formula & symmetry & case & functional & result & observed \\
\hline
BiTlF$_8$ & #4 & - & r²SCAN+rVV10 & net magnetization 0.00 μB/atom & - \\
Bi$_2$GaNi$_3$ & #166 & - & r2SCAN & ρ$_{calc}$ 10.87 g/cm3; energy relative to competing phases 138 meV per atom; cohesive energy 3.61 eV per atom; N(E$_F$) 0.52 per eV per atom & - \\
CsCl-type BeCo & - & - & PBE & ρ$_{calc}$ 6.47 g/cm3; energy relative to competing phases -110 meV per atom; cohesive energy 4.67 eV per atom; N(E$_F$) 0.91 per eV per atom & density 6.307 g/cm³ (X-ray density) \\
ThPd$_3$Se$_4$ & #223 & (211) surface plane & r²SCAN+rVV10 & specific surface energy 0.87 J/m2 & - \\
RaPdTl & C2/m & (11-2) surface & r2SCAN & specific surface energy 0.48 J/m2 & - \\
H–Si–O–Si–Br dimers at +1% strain & - & - & VASP (PBE, half hole) & Si 2p binding energy shift of the right atom 1.64 eV & - \\
BiMgAsTe4 & P21/m & - & r²SCAN+rVV10 & ρ$_{calc}$ 6.14 g/cm3; energy relative to competing phases 45 meV per atom; cohesive energy 2.83 eV per atom & - \\
Si: silicon with 1 C and 4 O added, structure 8b2567 & - & - & our DFT code (PBEsol) & energy relative to the starting structure -3.73 eV & - \\
Li5Pd8Bi3 & Pm-3m & - & r²SCAN+rVV10 & computed band gap 0.00 eV & - \\
Zr$_2$N$_2$Se & #194 & - & HSE06 & computed direct band gap 2.51 eV & - \\
c-AlN with 10^15.5 cm⁻³ of Mg incorporated during growth at 1300 °C and anion share 1 & - & - & our DFT code (r²SCAN) & 300 K Fermi level 0.321 eV; common logarithm of the solubility per cubic centimeter 18.80; dopant supersaturation -1.91 eV & - \\
Ga$_2$O$_3$ with 10^19.3 magnesium dopant atoms per cubic centimetre, synthesized at 1300 °C with the anion share set to 0 & - & - & our DFT code (r²SCAN) & thermal ionisation energy of the acceptor 0.385 eV & - \\
CaNi2Si2 & I4/mmm & (101) surface, no spin & r2SCAN & WF 2.72 eV & - \\
primitive tetragonal Rh$_4$YB$_4$ & - & - & r2SCAN & mean atomic volume 11.6 Å³/atom & volume 11.59 Å³/atom (diffraction) \\
CH$_3$SH at a Ge dimer site on +1%-strained Si(100) & - & - & PySCF (PBE-D3) & adsorption energy E$_{ads}$ of the intact molecule (positive if exothermic) 0.934 eV; ΔE‡ for H migration 0.112 eV; adsorption energy E$_{ads}$ of the dissociated molecule (positive if exothermic) 2.13 eV; energy released on dissociation 1.19 eV & - \\
Sc$_2$AgKS$_4$ & #160 & - & r2SCAN & heat of formation -1.72 eV per atom & - \\